wurtzite GeSi by LDA -> energy of formation 0.03 eV/atom
cubic sodium hydride in Fm-3m by GGA-PBEsol -> Poisson's ratio (Hill average) 0.170, longitudinal speed of sound in a polycrystal 5.954 km/s, transverse speed of sound in a polycrystal 3.755 km/s, elastic Debye temperature 513.5 K
rhombohedral AgCu3O2 in R-3m by RPBE (remark: doubtful: it includes the strain energy of another functional's geometry) -> energy of mixing from Cu2O and Ag2O in the Pn-3m structure -6.070 meV/atom
beta-lithium antimonide, -1.6% uniaxial strain along [110] by GLLB-SC -> hole mass (harmonic mean over directions) 0.321 m_e
tetragonal HfNNb in P4/nmm by GGA-PBEsol -> energy of formation -1.21 eV/atom
trigonal GeNbTa in P3m1 by r²SCAN -> lowest optical phonon at the zone centre (negative if imaginary) 132.3 cm⁻¹, resistivity from phonons at 300 K (in the basal plane) 23.84 μΩ cm, resistivity from phonons at 300 K (along c) 27.01 μΩ cm, electron-phonon coupling constant λ 0.449, electrons' mean free path at 300 K 7.382 nm
tetragonal AlAs2B in P-4m2, +2% biaxial strain in the (001) plane by PBEsol+SOC -> hole mass (harmonic mean over directions) 0.207 m_e
NaCl-type barium telluride by HSE06@PBE -> calculated band gap 2.14 eV
zinc-blende CdSe in F-43m by GGA-PBEsol -> volume 28.2 Å³/atom; vs measured: CdSe (P63mc): volume 28.05 Å³/atom (diffraction)
tetragonal GaInP2 in P4/mmm by MACE-MPA-0 (machine-learned potential) -> energy of formation 0.02 eV/atom
T2-MgAl2C2 in P-3m1, at 8 GPa by PW91 -> hole mass (harmonic mean over directions) 0.623 m_e
cubic NbTa3 in Fm-3m by PET-OMAD-S (machine-learned potential) -> shear modulus (Hill average) 22.97 GPa, Young's modulus (Hill average) 65.93 GPa, highest zone-centre vibration of the computed cell 183.1 cm⁻¹, energy of mixing from Nb and Ta in the Im-3m structure 3.871 meV/atom, Poisson's ratio (Hill average) 0.435, longitudinal speed of sound in a polycrystal 3.650 km/s